DFT results

Task: estimate the r2SCAN meta-GGA result for cerium scandium silicide (CeScSi) (space group No. 139) (remark: doubtful: the cell isn't fully relaxed).
Answer: D(E) averaged from about 0.2 eV below to about 0.2 eV above E_F 1.402 states/eV per atom, spin polarization around the Fermi energy 78.55 % and maximum atom-resolved spin moment 1.124 μB
As measured, CeScSi (P-1) has an ordered moment of 1.51 μB (for Ce, 1.5 K, neutron powder diffraction).

Q: What does DFT (PBEsol) give for the (100) surface of Cu2SnTe3 (space group Imm2) (6.5 Å film)?
A: The D(E) averaged from about 0.2 eV below to about 0.2 eV above E_F is 0.382 states/eV per atom.